First-principles data

compound & symmetry & expt. & theory & remark & result \\
\hline
Re2P & Pnma & - & r2SCAN & - & shortest Re–P bond length 2.32 angstrom \\
Sc2Ti4O9 & Cc & - & r2SCAN+U & - & modulus of elasticity in shear 77.0 GPa; elastic modulus (E) 204 GPa; Poisson's ratio 0.32; density ρ 4.23 g/cm^3; bulk modulus −V(∂P/∂V) 191 GPa; A_U 0.07 \\
Au4MgCa & P6/mmm & - & r2SCAN & - & absorptive part of the interband relative permittivity at 3 eV 5.4; absorptive part of the interband relative permittivity at 5 eV 5.2 \\
TcSrO4I & C2/m & - & r2SCAN+rVV10 & - & atomic volume 23.2 A^3/atom \\
CaTiSb2 & R-3m & - & r2SCAN+rVV10 & metallic, and in good metals electrons carry most of the heat & ratio of bulk modulus to shear modulus 1.90; longitudinal acoustic velocity 4.44 km/s; shear wave velocity 2.47 km/s; mean acoustic wave velocity 2.75 km/s; θ_Debye 277 K; κ_L,min 0.60 W/(m·K) \\
Al3Na4Ge3O12Cl sodalite & - & volume = 16.08 Å³/atom (diffraction) & r2SCAN & - & atomic volume 16.0 A^3/atom \\
Ba3PtO6 & C2/m & - & r2SCAN & - & d ln M/d ln V 0.04; bulk modulus −V(∂P/∂V) 94.2 GPa \\
PtMnTi2C & P4/mmm & - & r2SCAN & - & real part of the dielectric function at 633 nm 7.0; imaginary part of the dielectric function at 633 nm 16 \\